Calculated properties

| compound | symmetry | system | expt. | theory | remark | result |
|---|---|---|---|---|---|---|
| ordered Ga$_{0.25}$Al$_{0.75}$N | P$\bar{4}$m2, no. 115 | (110) plane strained biaxially by -1.2% | - | TASK | - | m$_{e}$* 0.36 m₀ |
| B$_{4}$N$_{3}$As | Imm2, no. 44 | - | - | PBE+D3(BJ) | - | formation energy per atom -0.23 eV atom⁻¹ |
| SiO$_{2}$ (silica) | Pna2$_{1}$, no. 33 | +1.5% [001] uniaxial strain | - | PW91 | doubtful | hole eff. mass (directional harmonic avg.) 3.140 m₀ |
| Li3SbNi2O6 | C2/c | - | Li3SbNi2O6 (C2/m): volume = 9.40 Å³/atom (298 K, diffraction) | DFT (PBE) | - | V/N 9.9 Å3/atom |
| ZrTaC2 | R-3m | - | - | DFT (PBEsol) | - | a-axis lattice constant 3.208 Å; cell length c 15.80 Å; calculated density 10.48 g cm⁻³; mean nearest-neighbor separation 2.252 Å; shortest center-to-vertex distance in the Zr coordination polyhedron 2.315 Å; largest Zr–ligand distance in the first coordination shell 2.315 Å |
| YAl$_{3}$Te$_{4}$ | I422, no. 97 | - | - | r2SCAN meta-GGA | - | calculated band-gap energy 0.00 eV |
| ordered W$_{0.5}$Mo$_{0.5}$S$_{2}$ | P$\bar{6}$m2, no. 187 | strained +1.8% in shear between [1$\bar{1}$00] and [0001] | - | PBE+D3(BJ) | doubtful | m$_{e}$* 0.56 m₀ |
| SnGeO4 | F-43m | - | - | DFT-LDA | - | V/N 24.1 Å3/atom |